Simulation summary

ordered Cd0.5Zn0.5S0.5Se0.5 [#160], on the lattice of HgZnSSe / RPBE / elastic constant C33: 86.07 GPa / elastic constant C44: 13.55 GPa
hexagonal GaP / PBEsol / elastic constant C33: 188.7 GPa / elastic constant C44: 42.55 GPa / Poisson's ratio (Hill average): 0.243 / Vickers hardness (empirical estimate): 7.933 GPa / longitudinal speed of sound in a polycrystal: 6.092 km/s / transverse speed of sound in a polycrystal: 3.551 km/s [experiment: GaP (F-43m): Poisson's ratio = 0.31 (single crystal), Knoop hardness = 9.45 GPa (25 g load, varies by ±1550 MPa with indenter orientation), longitudinal speed of sound = 6.32 km/s (298 K), transverse speed of sound = 3.75 km/s]
lead nickel tin sulfide (PbNi3SnS2) [#166] / PBE / elastic constant C33: 77.53 GPa / elastic constant C44: 37.89 GPa
lithium copper oxide (LiCu3O2) [#166] / PBEsol / elastic constant C33: 112.9 GPa / elastic constant C44: 9.50 GPa / Poisson's ratio (Hill average): 0.456 / longitudinal speed of sound in a polycrystal: 4.580 km/s / transverse speed of sound in a polycrystal: 1.299 km/s / elastic Debye temperature: 190.4 K
Mg3S2Se [#119] / PBEsol / elastic constant C33: 65.63 GPa / elastic constant C44: 25.69 GPa / Poisson's ratio (Hill average): 0.359 / longitudinal speed of sound in a polycrystal: 5.541 km/s / transverse speed of sound in a polycrystal: 2.602 km/s / elastic Debye temperature: 303.6 K
Ga2AlAs3 [P3m1] / PBEsol / elastic constant C33: 142.5 GPa / elastic constant C44: 36.88 GPa
ordered In0.5Al0.5P [#156] / PBE / elastic constant C33: 146.1 GPa / elastic constant C44: 30.49 GPa / Poisson's ratio (Hill average): 0.274 / Vickers hardness (empirical estimate): 5.592 GPa / longitudinal speed of sound in a polycrystal: 5.750 km/s / transverse speed of sound in a polycrystal: 3.207 km/s
akimotoite (MgSiO3) [#148] / r2SCAN / elastic constant C33: 376.7 GPa / elastic constant C44: 108.8 GPa [experiment: C33 = 382 GPa (ilmenite structure, 298 K), C44 = 106 GPa (ilmenite structure, 298 K)]
lanthanum yttrium oxide (LaYO3) [#156] / r2SCAN / elastic constant C33: 153.7 GPa / elastic constant C44: 72.04 GPa / Poisson's ratio (Hill average): 0.370 / longitudinal speed of sound in a polycrystal: 5.473 km/s / transverse speed of sound in a polycrystal: 2.486 km/s / elastic Debye temperature: 338.5 K
anatase HfO2 [I41/amd] / PBEsol / elastic constant C33: 227.9 GPa / elastic constant C44: 25.74 GPa / Poisson's ratio (Hill average): 0.386 / longitudinal speed of sound in a polycrystal: 5.566 km/s / transverse speed of sound in a polycrystal: 2.397 km/s / elastic Debye temperature: 334.5 K [experiment: HfO2 (P21/c): Debye temperature = 484 K (polycrystal, from elastic constants, from sonic-resonance elastic moduli); HfO2 (phase not stated): Poisson's ratio = 0.25 (bulk value)]
tungsten selenide (WSe2) [#160], on the lattice of WS2 / rev-vdW-DF2 / elastic constant C33: 152.6 GPa / elastic constant C44: 48.63 GPa / Poisson's ratio (Hill average): 0.245
ordered Sc0.5Al0.5N [#156] / PBEsol / elastic constant C33: 177.6 GPa / elastic constant C44: 72.36 GPa / Poisson's ratio (Hill average): 0.330 / longitudinal speed of sound in a polycrystal: 8.541 km/s / transverse speed of sound in a polycrystal: 4.298 km/s / elastic Debye temperature: 622.3 K
BN [#187] / GFN1-xTB (tight binding) / elastic constant C33: 9.89 GPa / elastic constant C44: 0.40 GPa
ordered CuGa0.5Al0.5O2 [#164] / PBEsol / elastic constant C33: 539.0 GPa / elastic constant C44: 33.43 GPa / Poisson's ratio (Hill average): 0.322 / longitudinal speed of sound in a polycrystal: 6.840 km/s / transverse speed of sound in a polycrystal: 3.505 km/s / elastic Debye temperature: 534.9 K
hexagonal CrSi2 / PBEsol / elastic constant C33: 438.9 GPa / elastic constant C44: 160.4 GPa / Poisson's ratio (Hill average): 0.186 / longitudinal speed of sound in a polycrystal: 9.168 km/s / transverse speed of sound in a polycrystal: 5.692 km/s / elastic Debye temperature: 825.6 K [experiment: C33 = 385.2 GPa (single crystal), C44 = 149.1 GPa (single crystal), Poisson's ratio = 0.18, Debye temperature = 793 K (single crystal, from elastic constants, from the single-crystal elastic constants of Nakamura)]
Ba-Pd compound BaPd5 [#191] / PBEsol / elastic constant C33: 227.3 GPa / elastic constant C44: 59.71 GPa / Poisson's ratio (Hill average): 0.322 / longitudinal speed of sound in a polycrystal: 4.360 km/s / transverse speed of sound in a polycrystal: 2.235 km/s / elastic Debye temperature: 280.8 K